Calculations on rock-salt NaF (space group Fm-3m) (+1.5% biaxial strain in the (111) plane) with HSEsol yield a calculated band gap of 8.24 eV. In experiments on unstrained NaF (NaCl structure, Fm-3m), the band gap is 11.6 eV.
Calculations on Al₂Zr₄SbP (space group Pm, No. 6) with r2SCAN yield a D(E) averaged from about 0.2 eV below to about 0.2 eV above EF of 0.305 states/eV per atom.
With optB88-vdW, we obtain for WSTe (space group Cm, No. 8) a calculated Eg (direct) of 1.347 eV.
Calculations on AgW₃ (space group P2/m, No. 10) (uniaxially strained by -3% along [010], zero transverse strain) with r2SCAN yield a calculated band gap of 0.00 eV.
Calculations on CrMo₂VN₄ (space group P-3m1, No. 164) with PBE yield a D(E) averaged from about 0.2 eV below to about 0.2 eV above EF of 0.496 states/eV per atom.
Calculations on Zr₂CrN₃ (space group I4/mmm, No. 139) with r2SCAN yield a magnetic moment per atom of 0.49 μB/atom.
Calculations on Ru₃PrB₂ (space group P6/mmm, No. 191) (ε_biax = -1% in the (0001) plane) with PBEsol yield an atomic volume of 12.6 Å^3/atom. When unstrained Ru3PrB2 (P6/mmm) is measured, the volume is 13.38 Å³/atom (diffraction).
With r2SCAN+rVV10, we obtain for GaIn₃Te₂Se₂ (space group P3m1, No. 156) (ε_[1-100] = -4.5%, uniaxial) an E_strain of 12.30 meV/atom and a σ_uniaxial (tensile > 0) of -2.787 GPa.